Calculations on the (100) facet of NiAl in C2/m, no. 12 (film 21.4 angstroms in thickness) with DFT (r2SCAN) yield a calculated band gap of 0.00 eV. When bulk NiAl (CsCl structure, Pm-3m) is measured, the band gap is 0 eV (metallic, no gap).
With GW (G0W0 from PBE), we obtain for ordered AlAs₀.₇₅P₀.₂₅ in P-43m, no. 215 a calculated band gap of 1.89 eV.
With revPBE, we obtain for a freestanding sheet of MoSSe in P-3m1, no. 164 (thickness 1 layer) a calculated band gap of 1.70 eV. In the lab, MoSSe (P3m1) shows a band gap of 1.96 eV (film, 1 layer, 13 K, scanning tunnelling spectroscopy).
Calculations on the (100) surface of Ga2S3 in Imm2 (3.6 Å film) with hybrid DFT (HSE06) yield a calculated band gap of 3.79 eV. Measurements on bulk Ga2S3 (α) find a band gap of 3.42 eV (77 K, transmission and reflectivity).
With HSEsol, we obtain for the (100) facet of rutile TiO₂ (film 11.5 angstroms in thickness) a calculated band gap of 3.62 eV. When bulk TiO2 (rutile, P42/mnm) is measured, the band gap is 3.0 eV (bulk).
With SCAN, we obtain for a (0001)-cut slab of Al₂O₃ (about 9 Å thick, with scandium in place of the outermost aluminum) a calculated band gap of 2.25 eV.
With PBE0, we obtain for Na₂MgSe₂ in P-4m2, no. 115 a calculated band gap of 3.98 eV.
Calculations on the (110) facet of zinc-blende AlAs (film 10.1 angstroms in thickness) with DFT (PBE) yield a calculated band gap of 0.81 eV. Experiment gives bulk AlAs (F-43m) a band gap of 2.2 eV (298 K).
With DFT (PBEsol), we obtain for a freestanding sheet of graphite (C) in P6₃/mmc, no. 194 (5 monolayers) a calculated band gap of 0.00 eV. As measured, C (P63/mmc) has a band gap of 0.0 eV (film, 1 layer, electrical transport in field-effect transistors).
Calculations on Cs2Pt3S4 in Fmmm with PBE0@PBE yield a calculated band gap of 3.41 eV.
With PBE+D3(BJ), we obtain for a freestanding sheet of 2H epsilon-GaSe (4 monolayers) a calculated band gap of 1.11 eV. Experiment gives GaSe (trilayer, P-6m2) a band gap of 2.3 eV (few layers, film, 3 layers, scanning tunnelling spectroscopy).
Calculations on ordered Ge₀.₅Si₀.₅O₂ in P2₁/c, no. 14 with SCAN yield a calculated band gap of 3.67 eV.
With DFT (LDA), we obtain for Zr2SnPtS8 in C2/m a calculated band gap of 0.48 eV.
With DFT (r2SCAN), we obtain for LaY₂TaO₇ in Cmcm, no. 63 a calculated band gap of 4.12 eV.
With PBE0+D3(BJ), we obtain for the (11-20) surface of wurtzite AgBr in P63mc (17.4 Å film) a calculated band gap of 3.34 eV. As measured, bulk AgBr (Fm-3m) has a band gap of 2.71 eV (single crystal, indirect, cryogenic temperature).
With DFT (r2SCAN), we obtain for YSc₂Al₂GaN₆ in C2, no. 5 a calculated band gap of 1.53 eV.
With HSEsol, we obtain for Al₂NP in Pmn2₁, no. 31 a calculated band gap of 0.95 eV.
With HSE03, we obtain for ordered Hf₀.₅Ti₀.₅O₂ in Pc, no. 7 a calculated band gap of 4.23 eV. As measured, Hf0.5Ti0.5O2 (orthorhombic, Pbcn) has an optical gap of 3.42 eV (nanostructure, nanocrystalline sputtered film, allowed indirect transition, optical transmission).
With DFT (PBEsol), we obtain for Sr₃Li in Fm-3m, no. 225 a calculated band gap of 0.00 eV.
With DFT (PBEsol), we obtain for the (11-20) facet of YCuTe₂ in P3m1, no. 156 (film 6.4 angstroms in thickness) a calculated band gap of 0.62 eV. Experiment gives bulk YCuTe2 (low-temperature trigonal, P-3m1) a band gap of 0.6 eV (ceramic).
With rev-vdW-DF2, we obtain for Sn₂GeSe₆ in P-31m, no. 162 a calculated band gap of 0.18 eV.
With DFT (PBEsol), we obtain for a (110)-cut slab of Fe (about 14 Å thick, with ruthenium in place of the outermost iron) a calculated band gap of 0.00 eV.
With revPBE, we obtain for monoclinic ZrO₂ in P2₁/c, no. 14 a calculated band gap of 3.59 eV. In the lab, it shows a band gap of 5.83 eV (monoclinic, direct).
Calculations on the (11-20) facet of AgAl in P-6m2, no. 187 (film 10.4 angstroms in thickness) with PBE+D3(BJ) yield a calculated band gap of 0.00 eV.
With PBE+D3(BJ), we obtain for a sheet of BiVP2Br2 in Pm (2 layers) a calculated band gap of 0.00 eV.
Calculations on WReSe₄ in Cm, no. 8 with PBE+SOC yield a calculated band gap of 0.00 eV.
Calculations on ScInTa₂O₈ in Cm, no. 8 with DFT (r2SCAN) yield a calculated band gap of 3.47 eV.
With DFT (PBE), we obtain for Sn2PtS3Se3 in Cm a calculated band gap of 0.95 eV.
Calculations on the (0001) surface of hexagonal Na3P in P63/mmc (13.3 Å film) with HSE03 yield a calculated band gap of 0.86 eV.
Calculations on the (11-20) facet of ordered Sn₀.₂₅Si₀.₂₅Ge₀.₅ in P3m1, no. 156 (H-capped slab of thickness 4.2 Å) with rev-vdW-DF2 yield a calculated band gap of 2.41 eV.
With DFT (PBEsol), we obtain for the (101) facet of TlGaTe₂ in I4/mcm, no. 140 (film 7.9 angstroms in thickness) a calculated band gap of 0.85 eV. Measurements on bulk TlGaTe2 (I4/mcm) find a band gap of 1.2 eV (indirect).
With r²SCAN+rVV10, we obtain for the (111) facet of L12 TiNi₃ (film 6.2 angstroms in thickness) a calculated band gap of 0.00 eV.